Computed values

Task: estimate the DFT (r2SCAN) result for D023 ZrAl3 (I4/mmm).
Answer: enthalpy of formation -0.53 eV atom⁻¹
Experimentally, it has a formation enthalpy of -206 kJ/mol (at 298 K, by solution calorimetry).

Q: What does DFT (LDA) give for Heusler Ni2TiGa (Fm-3m)?
A: The spin magnetic moment of Ni is 0.00 μB and the spin magnetic moment of Ti is 0.00 μB.

Q: What does HSE06+D3 give for dimolybdenum nitride (Mo₂N) (I4₁/amd)?
A: The net magnetization is 0.00 μ_B/atom.

Task: estimate the DFT-PBEsol result for chromium(III) fluoride (CrF₃) (R3̄c).
Answer: enthalpy of formation -2.61 eV atom⁻¹
In experiments on CrF3 (R-3c), the formation enthalpy is -265.2 kcal/mol (298 K).

Task: estimate the revPBE+D3 result for IrS2 (Pnma).
Answer: cell volume per atom 16.3 Å3/atom
Experimentally, it has a volume of 16.54 Å³/atom (diffraction).

Q: What does G0W0 from r²SCAN give for antimony sulfobromide (SbSBr) (Pnma) (based on the r²SCAN-rVV10 crystal structure)?
A: The calculated min. direct gap is 2.82 eV.
Experiment gives it an optical gap of 2.2 eV (approximate, light absorption).

Q: What does r²SCAN0 give for antifluorite Mg2Sn (Fm-3m)?
A: The calculated bandgap is 1.03 eV.
Experiment gives it a band gap of 0.35 eV (antifluorite, at 0 K).

Task: estimate the optB88-vdW result for K₂Mn(SO₄)₂·2H₂O (P1̄).
Answer: cell volume per atom 11.8 Å3/atom
In experiments on it, the volume is 11.94 Å³/atom (diffraction).

Task: estimate the optB86b-vdW result for tetragonal potassium superoxide.
Answer: unit cell dimension a 3.858 Å and lattice constant c 6.655 Å
In experiments on it, a = 5.72 Å (C11a type, tetragonal, face-centred tetragonal cell setting).

Q: What does r²SCAN+rVV10 give for rock-salt lead sulfide?
A: The atomization energy per atom is 3.76 eV atom⁻¹.
In experiments on it, the cohesive energy is 137 kcal/mol.

Q: What does DFT (LDA) give for copper (Cu) (Fm3̄m)?
A: The unit cell dimension a is 3.518 Å.
As measured, it has a = 3.615 Å (fcc, precise measurement).

Task: estimate the DFT-PBE result for fcc strontium.
Answer: net magnetization 0.00 μ_B/atom

Task: estimate the DFT-PBE result for hexagonal InGaO₃ (P6₃/mmc).
Answer: enthalpy of formation -1.69 eV atom⁻¹

Q: What does rev-vdW-DF2 give for B2 NiAl (Pm-3m)?
A: The bulk elastic modulus is 165 GPa.
As measured, NiAl (Pm-3m) has a bulk modulus of 166 GPa.

Task: estimate the DFT (LDA) result for perovskite potassium cobalt fluoride.
Answer: bulk elastic modulus 101 GPa
Measurements on KCoF3 (Pm-3m) find a bulk modulus of 78.67 GPa (perovskite, 298 K, adiabatic, ultrasonic pulse).

Q: What does revPBE give for perovskite potassium magnesium fluoride (Pm3̄m)?
A: The cell volume per atom is 14.0 Å3/atom.
Experiment gives it a volume of 12.67 Å³/atom (diffraction).